Relaxed structures from a DFT study of In2O3 (Ia-3) with Nb on 6.25% of the In sites (1.9×10²¹ cm⁻³); periodic array of neutral dopants, site beside 6 O, at the undoped r2SCAN lattice

They can include metastable forms, forms that only their symmetry keeps from distorting, and reference structures, such as a clean host or a free molecule. Many lattices were held, and may come from another functional.

A doped cell (15 In, 1 Nb and 24 O atoms, net moment 1 μB), relaxed in r2SCAN on the undoped crystal's lattice:
40
Lattice="-5.0784 5.0784 5.0784 5.0784 -5.0784 5.0784 5.0784 5.0784 -5.0784" pbc="T T T"
In 2.87 5.082 -2.534
O 6.046 1.415 -1.331
O 4.089 3.635 -1.318
O 1.435 1.339 -0.979
O 3.683 6.411 -0.968
In 7.608 2.22 -0.012
In 2.531 2.863 0.019
In 0.015 5.095 0.012
In 5.069 5.056 0.01
O 1.428 6.462 0.983
O 3.589 1.239 1.064
O -0.99 1.449 1.325
O 0.969 3.668 1.339
O 4.056 -1.368 1.385
O 6.4 0.977 1.428
O 3.74 4.063 1.443
O -1.338 6.057 1.419
O 1.359 -0.883 1.515
In 5.094 2.54 2.229
In -0.008 7.619 2.22
Nb 2.848 0.003 2.543
In 2.209 5.08 2.543
In 5.094 -2.535 2.857
In -0.009 2.543 2.866
O 1.358 0.886 3.568
O 3.74 6.098 3.642
O 6.401 -0.972 3.659
O 4.056 1.373 3.702
O -1.338 4.106 3.667
O 6.044 3.651 3.786
O 3.589 -1.234 4.022
O 1.428 3.698 4.103
In 5.069 -5.052 5.076
In 2.554 2.207 5.095
In -2.525 2.877 5.07
In 0.015 5.067 5.075
O 1.435 -1.335 6.065
O 3.683 3.751 6.055
O 0.965 1.433 6.379
In 2.208 0.003 7.622
